{"compound": "PbO", "space_group": "I4/m", "system": "+3.6% shear strain between [100] and [001]", "method": "DFT-LDA", "lowest zone-centre optic mode frequency (negative when imaginary) [cm⁻¹]": 27.46}
{"compound": "F", "space_group": "C2/m", "system": "at 1.5 GPa", "method": "DD-r2SCANH", "calculated E_g (direct) [eV]": 11.06}
{"compound": "PrScSi", "space_group": "I4/mmm", "method": "GGA-PBEsol", "magnetization M [μB/atom]": 0.94}
{"compound": "Ti2Ta4CN5", "space_group": "P3m1", "method": "r²SCAN", "mean atomic volume [Å³ per atom]": 10.6}
{"compound": "tetragonal WO3", "space_group": "P4/ncc", "method": "MACE-MPA-0 (machine-learned potential)", "mean atomic volume [Å³ per atom]": 14.4, "experiment": "volume = 13.74 Å³/atom (diffraction)"}
{"compound": "La2Mn2O3Te2", "space_group": "I4/mmm", "system": "-2.4% biaxial strain in the (100) plane, other dimensions held", "method": "HSE", "magnetization M [μB/atom]": 0.00}
{"compound": "LiIrBiAsO6", "space_group": "R3", "method": "MACE-MPA-0 (machine-learned potential)", "bulk elastic modulus [GPa]": 78}
{"compound": "AgLa2Y", "space_group": "I-4m2", "system": "on the lattice of MgLa2Y", "method": "r²SCAN", "remark": "without LO-TO splitting", "ω_max(Γ) [cm⁻¹]": 102}